Simulation summary

Task: estimate the PET-MAD-S 1.6 (machine-learned potential) result for MgCdSn8Te10 [#83].
Answer: isotropic shear modulus μ (Hill approximation) 20.70 GPa, modulus of elasticity (Hill average) 52.79 GPa, highest zone-center phonon frequency of the computed cell 168.5 cm⁻¹, energy relative to the composition-weighted average of CdSn4Te5 and MgSn4Te5 in their I4/m forms -0.039 meV/atom, νH 0.275 and longitudinal acoustic velocity (polycrystalline average) 3.274 km s⁻¹

Task: estimate the r2SCAN result for Cr substituting for Nb in Nb3In [Pm-3n] (1 in 24) (remark: doubtful).
Answer: M_tot per cell 4.267 μ_B

Q: What does r2SCAN+SOC give for a neutral Pt-on-Ag antisite defect (Pt(Ag)) in HfPt6Ag [#123] (32-atom cell, from the pure elements) (remark: doubtful: it includes the strain energy of another functional's geometry)?
A: The formation enthalpy is 0.00 eV.

Task: estimate the MS0 result for Sb2TaVO8 [Cm].
Answer: calculated electronic band gap 1.34 eV

Task: estimate the HSE06+D3 result for ZrMoWO8 [#156] (remark: doubtful: the cell and its end members may not have kept one structure).
Answer: energy relative to the composition-weighted average of ZrMo2O8 and ZrW2O8 in their P-3m1 forms -1.493 meV/atom

Task: estimate the LDA result for HfTaB4 [#191] (remark: doubtful: it includes the strain energy of another functional's geometry).
Answer: E_form -0.91 eV atom⁻¹

Q: What does r2SCAN+D4 give for the (11-20) facet of Li2Ba2PSb [#187] (7.0 Å film)?
A: The E_vac − E_CBM is 2.13 eV.

Q: What does r2SCAN give for Hf4Ti4Al15Ga [P1] (middle pair)?
A: The N(E) within ~0.4 eV of EF is 0.367 states/eV per atom and the E_int of the pair (< 0 for attraction) is 0.004 eV.

Task: estimate the N12 result for IrRhNi2Al4 [P4/mmm].
Answer: calculated electronic band gap 0.00 eV

Q: What does r2SCAN give for Cs2Rb2Na4Se3S [#107]?
A: The E_form is -1.30 eV atom⁻¹.

Task: estimate the r2SCAN result for a B-for-C substitution (B(C)) (6-fold site) in Al8C3N4 [#166] (1 in 9).
Answer: N(E) within ~0.4 eV of EF 0.072 states/eV per atom

Task: estimate the PBEsol result for rhombohedral perovskite lanthanum orthochromite (remark: not the ground state).
Answer: largest atomic spin magnetic moment 2.682 μ_B
Measurements on LaCrO3 (perovskite, Pnma) find an ordered moment of 2.8 μB (for Cr).

Task: estimate the N12 result for a neutral F vacancy (site 3 of 3) in CsY2F7 [Cmmm] (40-atom cell) (remark: doubtful: the moment doesn't fit the electron count, so bands are partly filled on this k-mesh).
Answer: M_tot per cell 0.718 μ_B and largest atomic spin magnetic moment 0.121 μ_B

Task: estimate the HSE06 result for Fe2Au4Pd3 [#12].
Answer: atomic volume 16.0 Å3/atom

Q: What does PBEsol give for ZrSi [C2/c]?
A: The atomic volume is 17.3 Å3/atom.
As measured, ZrSi (Cmcm) has a volume of 17.49 Å³/atom (diffraction).

Task: estimate the r2SCAN result for the (110) facet of Pt3Ag7 [#25] (6.9 Å film).
Answer: average nearest-neighbor distance 2.771 Å, vertical distance between the film's topmost and bottommost nuclei 4.934 Å and minimum interatomic distance 2.649 Å

Task: estimate the PBEsol result for a neutral Sc vacancy in ScAl5N6 [P-4m2] (48-atom cell).
Answer: M_tot per cell 1 μ_B and largest atomic spin magnetic moment 0.163 μ_B

Task: estimate the r2SCAN result for Cr substituting for V (site 2 of 2) in Ta2WV3C6 [P-1] (1 in 6) (remark: doubtful).
Answer: N(E) within ~0.4 eV of EF 0.384 states/eV per atom, DOS spin polarization near EF -5.56 %, M_tot per cell 1.248 μ_B and largest atomic spin magnetic moment 2.186 μ_B

Q: What does r2SCAN give for the (110) facet of MgSc3Ir2 [#123] (8.8 Å film) (remark: doubtful)?
A: The N(E) within ~0.2 eV of EF is 0.822 states/eV per atom.

Task: estimate the HSE06 result for nickel tungsten oxide (NiWO4) [#13] (remark: not the ground state).
Answer: lattice parameter a 4.615 Å, b-axis length 5.674 Å, length of lattice vector c 4.903 Å and β (conventional cell) 89.99 deg
When it is measured, a = 4.6, b = 5.666, c = 4.912 Å (powder X-ray diffraction, on the paper's own axes).

Task: estimate the MS2 result for FeCo2Ge [Fm-3m].
Answer: N(E) within ~0.4 eV of EF 0.605 states/eV per atom, DOS spin polarization near EF -44.40 % and largest atomic spin magnetic moment 2.963 μ_B

Task: estimate the PET-OMat-S (machine-learned potential) result for MgZr2In [#139].
Answer: isotropic shear modulus μ (Hill approximation) 31.67 GPa, modulus of elasticity (Hill average) 83.37 GPa, elastic modulus C11 111.9 GPa, elastic modulus C12 44.00 GPa, elastic modulus C13 69.75 GPa and elastic modulus C33 91.00 GPa

Q: What does LDA give for a neutral Sc-on-La antisite in LaScAl4 [C2/m] (36-atom cell)?
A: The N(E) within ~0.4 eV of EF is 0.619 states/eV per atom.

Task: estimate the SevenNet-l3i5+D3(BJ) (machine-learned potential) result for Rb2LiRhBr6 [#164] (remark: without LO-TO splitting).
Answer: highest phonon wavenumber at q = 0 (without LO–TO splitting) 308 cm⁻¹

Task: estimate the r2SCAN+SOC result for the (001) surface of MgAu6Zn5 [Immm] (19.7 Å film).
Answer: N(E) within ~0.2 eV of EF 0.260 states/eV per atom

Task: estimate the HSE06 result for a Te-for-Cl substitution (Te(Cl)) in Na2H4BO4Cl [#129] (1 in 4).
Answer: calculated widest band gap in the vicinity of the Fermi level 3.999 eV, calculated ε(lowest unoccupied) − ε(highest occupied) 0.715 eV, M_tot per cell 1 μ_B and largest atomic spin magnetic moment 0.576 μ_B

Q: What does HISS give for the (110) facet of Fr2NaInF6 [#225] (9.5 Å film) (remark: doubtful: it includes the strain energy of another functional's geometry)?
A: The surface formation energy is 0.32 J m⁻².

Task: estimate the MACE-MPA-0 (machine-learned potential) result for Ti4C3Bi [R-3m].
Answer: atomic volume 13.1 Å3/atom

Q: What does r2SCAN+SOC give for the (11-20) facet of LaPdAuAg [#160] (4.6 Å film) (remark: doubtful: it includes the strain energy of another functional's geometry)?
A: The surface formation energy is 1.04 J m⁻².

Task: estimate the HISS result for a neutral Ru-on-Hf antisite defect (Ru(Hf)) in Sc2HfRu3 [#164] (36-atom cell).
Answer: N(E) within ~0.4 eV of EF 0.408 states/eV per atom

Q: What does HSE06 give for the (100) surface of Ca2Ni [Cmcm] (8.3 Å film)?
A: The work function Φ is 2.72 eV.

Task: estimate the r2SCAN result for the (100) facet of ordered In0.25Ga0.75N [#121] (6.9 Å film).
Answer: IP 5.04 eV